Q: What does MACE-MPA-0 (machine-learned potential) give for HfIr8 (I4/mmm)?
A: The lowest zone-center optical phonon frequency (negative if imaginary) is 91.52 cm⁻¹.

Task: estimate the GW (G₀W₀@r²SCAN) result for CTe2 (carbon ditelluride) (Pbcn) (-1.6% biaxial strain parallel to (001)).
Answer: calculated direct band gap 2.173 eV

Q: What does PET-OMat-S (machine-learned potential) give for Mn2Fe3Co2 (I4mm)?
A: The bulk elastic modulus is 119 GPa.

Task: estimate the HSE06+D3 result for AsCl5 (arsenic pentachloride) (C2/m) (at a pressure of 2 GPa).
Answer: calculated direct band gap 2.392 eV

Q: What does DFT-r2SCAN give for LuNiPb (P6_3mc)?
A: The density of states N(E) averaged over approximately EF ± 0.2 eV is 0.705 states/eV per atom.

Task: estimate the PET-OMAD-S (machine-learned potential) result for MoPd (Pmma) (+3% biaxial strain parallel to (100)).
Answer: volume 15.2 Å³/atom

Task: estimate the vdW-DF-cx result for W3Pt (Pm-3n) (-1% biaxial strain in the (001) plane).
Answer: calculated bandgap energy 0.00 eV

Q: What does AM05 give for V2S3 (R-3c) (remark: doubtful: the average over energy may be far from the value at the Fermi level itself, and can even change the other way)?
A: The density of states N(E) averaged over approximately EF ± 0.2 eV is 0.607 states/eV per atom.

Q: What does BEEF-vdW give for Ta2RuGe2 (P4/mbm)?
A: The formation enthalpy is -0.18 eV/atom.

Task: estimate the optB88-vdW result for NaAg2InCl6 (R3).
Answer: electron effective mass m* 0.38 m0

Task: estimate the DFT-r2SCAN result for TaWAs2 (Imm2).
Answer: mass density 12.77 g/cm³, average nearest-neighbor distance ⟨dNN⟩ 2.574 angstrom, a 3.375 angstrom, lattice parameter b 13.56 angstrom, unit-cell parameter c 5.852 angstrom and average As-site bond length (6 nearest neighbors) 2.583 angstrom

Q: What does SG4 give for Zr2W3TiC6 (P4mm)?
A: The formation enthalpy is -0.37 eV/atom.

Q: What does r²SCAN+D4 give for C5H10N2Te2 (C2/c) (at a pressure of 2 GPa) (remark: doubtful: the cell isn't fully relaxed)?
A: The orientationally averaged effective hole mass (harmonic average) is 0.833 m0.

Q: What does DFT-r2SCAN give for Ti6O (P-31c) (-2% biaxial strain in the (0001) plane)?
A: The volume is 14.8 Å³/atom.
Measurements on unstrained Ti6O (P-31c) find a volume of 15.49 Å³/atom (diffraction).

Task: estimate the DFT-r2SCAN result for Ga3Al5PAs7 (Pm) (+1.6% uniaxial strain along [001], other dimensions held).
Answer: calculated direct band gap 1.424 eV

Q: What does MEAM (force field) give for FeCoMn (Pnma) (+1% uniaxial strain along [010])?
A: The volume is 11.6 Å³/atom.

Q: What does DFT-HSE06 give for Sr4Se3 (R-3m)?
A: The stiffness matrix element C44 is 17.28 GPa, the Poisson's ratio (Voigt–Reuss–Hill average) is 0.254, the longitudinal sound velocity vl (polycrystalline) is 3.838 km s⁻¹, the transverse acoustic velocity vT in polycrystalline form is 2.203 km s⁻¹ and the θD from elastic constants is 223.2 K.

Q: What does PBEsol+D3(BJ) give for Cd4S3Se (Pc) (remark: doubtful: it includes the strain energy of another functional's geometry)?
A: The formation enthalpy is -0.62 eV/atom.

Q: What does MS-B86bl give for Hf2TaVCr8 (P-4m2)?
A: The volume is 13.6 Å³/atom.

Task: estimate the DFT-r2SCAN result for Mg2NbN3 (C2/c).
Answer: average Nb-site bond length (5 nearest neighbors) 2.043 angstrom

Q: What does OFR2 give for D03 Ni3Sn?
A: The density of states N(E) averaged over approximately EF ± 0.2 eV is 0.696 states/eV per atom and the mean Fermi speed is 4.680 10⁵ m/s.

Q: What does DFT-r2SCAN give for InAl3AsPSb2 (I2_12_12_1) (at the lattice parameters of InGa3AsPSb2)?
A: The average nearest-neighbor distance ⟨dNN⟩ is 2.529 angstrom and the average Al-site bond length (4 nearest neighbors) is 2.578 angstrom.

Q: What does MACE-MPA-0 (machine-learned potential) give for CSi7 (P-4m2) (-3% [110] uniaxial strain)?
A: The volume is 17.3 Å³/atom.

Q: What does DFT-HSE06 give for Li6PO5I (F-43m) (+1% biaxial strain parallel to (001))?
A: The calculated bandgap energy is 6.80 eV.